DFT results

compound	symmetry	theory	remark	result	experimental value
defect chalcopyrite mercury indium selenide	-	HSE	-	theoretical smallest direct gap 1.45 eV	band gap = 1.45 eV
Lu₂Cu₂Se₃S	P2₁, no. 4	HSE	-	theoretical smallest direct gap 1.94 eV	-
Na₂ZnSe₂	Ibam, no. 72	r2SCAN+rVV10	-	theoretical smallest direct gap 2.54 eV	band gap = 2.9 eV (powder, diffuse reflectance)
MnCrSbO₆	P4₂nm, no. 102	r²SCAN	-	theoretical smallest direct gap 0.61 eV	-
full-Heusler Sr₂AuBi	-	HSE	-	theoretical smallest direct gap 0.67 eV	-
Na₂CdO₂	C2, no. 5	HSE	-	theoretical smallest direct gap 2.27 eV	-
Bi₃O₄Br₂	Cmmm, no. 65	HSE	-	theoretical smallest direct gap 1.28 eV	-
scheelite-type hafnium silicate	-	GGA-PBE	-	theoretical smallest direct gap 4.97 eV	-
Na₂CuAs	Cmcm, no. 63	r²SCAN	-	theoretical smallest direct gap 0.98 eV	-
Ba₂MnBi₂	Ibam, no. 72	HSE	-	theoretical smallest direct gap 1.03 eV	-
clinopyroxene CaMnGe₂O₆	-	r²SCAN	-	theoretical smallest direct gap 1.54 eV	-
layered antiperovskite Li7O2Br3	I4/mmm	HSE	-	theoretical smallest direct gap 6.23 eV	-
Ruddlesden–Popper NaPrTiO₄	-	HSE	4f levels left out	theoretical smallest direct gap 4.36 eV	-
aluminum orthoborate	C2/m, no. 12	HSE	-	theoretical smallest direct gap 8.47 eV	-
BaZnS2	Cmc21	HSEsol	-	theoretical smallest direct gap 2.96 eV; crystal density 4.60 g cm⁻³; signed distance to the hull of all other phases (positive above) 34 meV/atom	-
SbTeI	P63mc	r2SCAN+rVV10	-	theoretical smallest direct gap 1.05 eV	-
Ca(ClO4)2	C2/m	r²SCAN	-	theoretical smallest direct gap 6.32 eV	-
NaBrF₂	I4̄m2, no. 119	r²SCAN	-	theoretical smallest direct gap 3.05 eV	-
sodium ferrate	Cmcm, no. 63	r²SCAN	-	theoretical smallest direct gap 1.62 eV	-
BaCeN2	P63/mmc	HSE	-	theoretical smallest direct gap 1.71 eV	-
lanthanum cobalt manganite	R3̄, no. 148	r2SCAN+U	-	theoretical smallest direct gap 2.10 eV	-
Lu₃O₄Cl	Cmcm, no. 63	HSE	-	theoretical smallest direct gap 5.18 eV	-
CsNa2BP2	I4/mmm	HSE	-	theoretical smallest direct gap 2.85 eV	-
potassium bicarbonate	P1̄, no. 2	r2SCAN+rVV10	-	theoretical smallest direct gap 6.08 eV	-